First-principles data

* L12 TiPd3: PBEsol formation energy from the elements -0.7 eV per atom [expt.: TiPd3 (P63/mmc): formation enthalpy -260 kJ/mol (powder, direct synthesis calorimetry)]
* SnSi3 (space group P-4m2): PBE formation energy from the elements 0.1 eV per atom